HfNb₄C₂N₃ [No. 160] (P = 16 GPa) was studied in GGA-PBEsol, where its calculated E_gap equals 0.00 eV.

CoNiPI [P3m1] was studied in rSCAN, where its DOS near E_F (about ±0.2 eV) equals 0.675 states/eV per atom and its ⟨v_F⟩ equals 3.163 10⁵ m/s.

A nanosheet of In₂Te₃ (indium(III) telluride) (in-plane ε_xx = ε_yy = +1%) was studied in GGA-PBEsol, where its mean nearest-neighbour distance equals 2.914 Å, its thickness d from the bottommost to the topmost atom equals 6.940 Å, its distance from tellurium to the closest atom in its first coordination shell equals 2.861 Å and its maximum first-shell Te–neighbour separation r_max equals 3.126 Å.

Within MACE-MPA-0 (machine-learned potential), LuNbO₂ [No. 166] (remark: without LO-TO splitting) is found to have a highest phonon wavenumber at q = 0 (without LO–TO splitting) of 384 cm-1.

RuCu [Pm-3m] (on the lattice of NiCu) was studied in GGA-PBEsol, where its mean nearest-neighbour distance equals 2.415 Å and its mean distance between the ruthenium site and the 8 closest atoms equals 2.415 Å.

GaSc₂BN₄ [No. 156] was studied in GGA-PBEsol, where its electron effective mass m* equals 0.32 mₑ.

Within r²SCAN, CaTa2O6 [Fm-3m] is found to have a Poisson's ratio (Voigt–Reuss–Hill average) of 0.276, a speed of sound (longitudinal, polycrystalline) of 7.493 km/s, a S-wave velocity of the polycrystalline material of 4.167 km/s and a θ_D^el of 579.3 K.

Within GGA-PBE, WC (tungsten carbide) [No. 186] is found to have an average volume per atom of 12.6 Å3/atom. Measurements on WC (P-6m2) find a volume of 10.38 Å³/atom (diffraction).

purple plague (AuAl₂) (+1% [111] uniaxial strain) was studied in optB88-vdW, where its DOS near E_F (about ±0.2 eV) equals 0.311 states/eV per atom, its ⟨v_F⟩ equals 10.97 10⁵ m/s, its strain-induced change in total energy equals 0.828 meV/atom and its uniaxial stress (+ tensile, − compressive) equals 1.281 GPa.

Ta₄MoN₄Cl₄ [No. 156] was studied in rev-vdW-DF2, where its DOS near E_F (about ±0.4 eV) equals 0.480 states/eV per atom.

Zr₅SiN₈ [No. 216] was studied in GGA-PBE (remark: without LO-TO splitting), where its highest phonon wavenumber at q = 0 (without LO–TO splitting) equals 784 cm-1.

Within PET-MAD-S 1.6 (machine-learned potential), PbSnSSe [R3m] (-1% biaxial strain in the (0001) plane) is found to have a strain-induced change in total energy of 1.162 meV/atom and an average of the two in-plane principal stresses (tension taken as positive) of -0.679 GPa.

A nanosheet of NiV₂O₆ (nickel metavanadate) was studied in GGA-PBEsol, where its cell length a equals 3.062 Å, its unit-cell edge length b equals 9.666 Å, its mean nearest-neighbour distance equals 1.718 Å, its thickness d from the bottommost to the topmost atom equals 6.062 Å, its distance from oxygen to the closest atom in its first coordination shell equals 1.641 Å and its maximum first-shell O–neighbour separation r_max equals 1.783 Å.

Within r²SCAN, Cr3Si-type Nb₃Pt (under biaxial strain of -3% in the (111) plane) is found to have an average volume per atom of 16.8 Å3/atom. Experiment gives unstrained Nb3Pt (Pm-3n) a volume of 16.96 Å³/atom (diffraction).

Within PBE+D3(BJ), ordered In₀.₁₂₅Ga₀.₈₇₅Se₀.₅S₀.₅ [No. 8] (-1% [010] uniaxial strain) is found to have a mean transverse normal strain of 0.197 %.

Pb₂HfSnO₆ [No. 25] was studied in r²SCAN (remark: doubtful: it includes the strain energy of another functional's geometry), where its ΔE_f equals -2.27 eV atom⁻¹.

MgZn₂O₃ [No. 44] was studied in GGA-PBEsol, where its lowest Γ-point phonon frequency excluding acoustic modes (imaginary reported as negative) equals 119.8 cm-1, its average high-frequency dielectric constant equals 4.163 and its polarization-averaged long-wavelength refractive index equals 2.040.

ordered Ba₀.₅Sr₀.₅TiO₃ [No. 123] was studied in HSEsol, where its calculated E_gap equals 3.19 eV. Measurements on Ba0.5Sr0.5TiO3 (alloy, Pm-3m) find an optical gap of 3.05 eV (film, spin-coated at 5500 rpm on Si(100), annealed 850 C, reflectance Tauc plot).

ordered MoS₁.₅Se₀.₅ [No. 11] was studied in GW (G0W0 from PBE), where its calculated E_gap equals 1.19 eV. Experiment gives MoS1.5Se0.5 (alloy, P63/mmc) an optical gap of 1.79 eV (1 layer, photoluminescence).

TiWSiGe [No. 25] was studied in GGA-PBEsol, where its DOS near E_F (about ±0.2 eV) equals 0.424 states/eV per atom.

H2ZrTeO6 [R-3] was studied in PET-MAD-S 1.6 (machine-learned potential), where its average volume per atom equals 9.2 Å3/atom.

Within PET-MAD-S 1.6+D3(BJ) (machine-learned potential), HfZrS4 [P-3m1] (+1.2% biaxial strain in the (0001) plane) is found to have an average volume per atom of 22.9 Å3/atom.

Within GGA-PBEsol, Ti2RhAl [P4/mmm] (remark: doubtful: it includes the strain energy of another functional's geometry) is found to have a ΔE_f of -0.52 eV atom⁻¹.

Within GGA-PBE, Fe₃PdPtNi [No. 156] is found to have a net magnetic moment μ of 1.59 μB per atom.

Within PET-OMat-S (machine-learned potential), Cu3NiSb3As5 [Pm] is found to have an average volume per atom of 19.7 Å3/atom.

ZnPb3O4 [P4mm] (+0.5% uniaxial strain along [100]) was studied in revPBE+D3(BJ), where its electron effective mass m* equals 0.38 mₑ.

β-silver telluride was studied in GGA-PBEsol, where its bulk modulus equals 71 GPa. As measured, it has a bulk modulus of 66.48 GPa (monoclinic beta-Ag2Te, powder, 300 K, high-pressure XRD).

TaMoN [No. 129] (under biaxial strain of -1.5% in the (110) plane) was studied in MACE-MPA-0 (machine-learned potential), where its strain-induced change in total energy equals 8.874 meV/atom and its average of the two in-plane principal stresses (tension taken as positive) equals -8.025 GPa.

Hf3AuZn2 [P-3m1] was studied in GGA-PBEsol, where its DOS near E_F (about ±0.2 eV) equals 0.956 states/eV per atom.

Within GGA-PBEsol, ZrTaGe₂ [No. 25] is found to have a DOS near E_F (about ±0.2 eV) of 0.473 states/eV per atom and a ⟨v_F⟩ of 5.643 10⁵ m/s.

Within WC, TiTaC2 [R-3m] is found to have a DOS near E_F (about ±0.2 eV) of 0.294 states/eV per atom and a ⟨v_F⟩ of 6.771 10⁵ m/s.

A nanosheet of ordered PbS₀.₅Se₀.₅ was studied in HSE (remark: doubtful), where its valence band maximum below the vacuum level equals 4.61 eV.